First-principles data

GGA-PBEsol gives a neutral Al vacancy (site 3 of 5) in ScAl5N6 (space group P3m1) (48-atom cell) (remark: doubtful) a calculated widest gap near the Fermi level of 1.365 eV.
evGW@r²SCAN predicts that Rb replacing K in rhombohedral KIO₃ (space group R3c, no. 161) (1 in 6) has a calculated widest gap near the Fermi level of 5.530 eV and a calculated gap between filled and empty levels of 5.530 eV. In the lab, undoped KIO3 (P1) shows an optical gap of 4.02 eV (single crystal, 298 K, optical absorption edge).
optB88-vdW gives Bi replacing Hg in montroydite (HgO) (space group Pnma, no. 62) (6.25% Bi) a calculated widest gap near the Fermi level of 0.544 eV and a calculated gap between filled and empty levels of 0.000 eV. Measurements on undoped HgO (Pnma) find a band gap of 2.2 eV (at an unstated temperature).
PBE0-1/3 predicts that H replacing F (site 1 of 3) in monoclinic ScNa₃F₆ (1 in 24) has a calculated widest gap near the Fermi level of 8.069 eV and a calculated gap between filled and empty levels of 8.069 eV.